Computed values

formula & space group & case & lab value & functional & remark & average volume per atom [A^3/atom] \\
\hline
ScNbGe & P4/nmm, #129 & - & - & HSE06 & - & 19 \\
BaMg2In2 & I4/mmm & - & - & LDA & - & 28 \\
Cr$_2$Zn & I4/mmm, #139 & - & - & LDA & not the ground state; doubtful & 12 \\
CaLu$_3$ & P$\bar{6}$m2, #187 & - & - & PET-OMAD-S (machine-learned potential) & - & 29 \\
Rb$_2$SCl$_4$I$_2$ & I4/mmm, #139 & - & - & PBEsol & - & 30 \\
CsKS & R$\bar{3}$m, #166 & - & - & LDA & - & 36 \\
Cu2SiS2Te & Imm2 & at 4 GPa & - & PET-OMat-S+D3(BJ) (machine-learned potential) & - & 19 \\
CrTaAs$_2$ & P$\bar{3}$m1, #164 & - & - & HSEsol & - & 17 \\
Nb$_3$Zn$_2$ & I4/mmm, #139 & - & - & optB88-vdW & - & 17 \\
LiZrIrSn & F$\bar{4}$3m, #216 & - & - & MS2 & - & 17 \\
Ta$_2$VCo$_2$Ni & C2/m, #12 & - & - & r2SCAN & - & 13 \\
RbTlGeCl$_5$Br & Imm2, #44 & - & - & PET-OMAD-S (machine-learned potential) & - & 27 \\
LiBrF$_6$ & R$\bar{3}$m, #166 & - & - & r2SCAN & doubtful: two programs disagree under PBEsol & 16 \\
K$_2$CaCl$_4$ & C2/m, #12 & - & - & r2SCAN & - & 29 \\
HfSSe & P3m1 & - & - & r2SCAN+D3(BJ) & - & 24 \\
Ca$_8$Zn$_3$Ag & P422, #89 & - & - & PET-MAD-S 1.6 (machine-learned potential) & - & 31 \\
Cs$_2$Rb$_2$BeP$_2$ & R$\bar{3}$m, #166 & - & - & r2SCAN & - & 39 \\
C$_6$H$_4$ClNO$_2$ & P1, #1 & at 4 gigapascals & C6H4ClNO2 (P1) at ambient pressure: volume = 11.08 Å³/atom (90 K, diffraction) & HSE06+D3(BJ) & - & 9 \\
MnAu$_4$ & I4/m, #87 & - & - & r2SCAN & - & 17 \\
Ba2CdGa2O6 & C2/m & - & - & PBEsol+D3(BJ) & - & 15 \\
LaNi$_2$PC & Cmcm, #63 & - & - & r2SCAN & - & 14 \\
L12 TiIr$_3$ & - & (001) plane strained biaxially by +2% & unstrained TiIr3 (Pm-3m): volume = 14.36 Å³/atom (diffraction) & r2SCAN & - & 15 \\
BaSr2MgAg2 & I4mm & - & - & SG4 & - & 32 \\
Pb5SnTe6 & C2/m & - & - & SCAN+rVV10 & - & 33 \\